Computed values

PtCoMnHf (Pmmm, No. 47), biaxially strained by -0.5% in the (001) plane by PBEsol → lattice constant a 3.642 Å, lattice constant b 3.848 Å, lattice constant c 4.066 Å, density 14.20 g/cm³, mean distance to the nearest neighbour 2.649 Å, shortest distance from Mn to its first shell of neighbours 2.649 Å
NiLaBaPO6 (Cm, No. 8) by PBEsol (remark: doubtful) → electron effective mass 1.93 electron masses
MoNbN2 (P-6m2, No. 187) by PET-OMat-S (machine-learned potential) (remark: without LO-TO splitting) → highest zone-center phonon 609 cm⁻¹
C18H14O2Se2 (P-1, No. 2), under 1 GPa by HSE06+D3(BJ) → calculated band gap 1.03 eV
YLaK2O4 (P2/m, No. 10) by LDA → hole mass (harmonic mean over directions) 1.164 m_e, median energy of the optical transitions 8.447 eV
ordered PbSe0.5Te0.5 (Cm, No. 8) by HSE06 → onset of strong absorption (10 per μm) 1.671 eV, reflectance at 589 nm 51.69 %, refractive index at 589 nm 5.632, extinction coefficient at 589 nm 1.626, refractive index at 193 nm 0.738, extinction coefficient at 193 nm 1.940
LiAlSe2 (I-42d) by AM05 → shear modulus (Hill average) 17.00 GPa, Young's modulus (Hill average) 44.26 GPa, elastic constant C11 53.80 GPa, elastic constant C12 23.71 GPa, elastic constant C13 32.80 GPa
C18H10Cl2O2S2 (P-1), at 4 GPa by r2SCAN+D3(BJ) → volume 9.3 Å³ per atom; vs experiment: C18H10Cl2O2S2 (P-1) at ambient pressure: volume = 11.20 Å³/atom (130 K, diffraction)
MnCdOS (Pmmn, No. 59), all spins aligned parallel by HSE06 → calculated band gap 0.00 eV
CuNiLa2 (P2_1/m, No. 11) by SevenNet-0 (machine-learned potential) (remark: doubtful: it relaxed to a cell whose proportions differ from the given one's by over 8%) → lowest optical phonon at the zone centre (negative if imaginary) 38.71 cm⁻¹
SnBa2Te3 (C2/c, No. 15), under 4.5 GPa by r2SCAN → volume 36.6 Å³ per atom
BeHgZn2Se4 (R3m), +3% uniaxial strain along [0001], other dimensions held by TPSS → calculated smallest direct gap 0.348 eV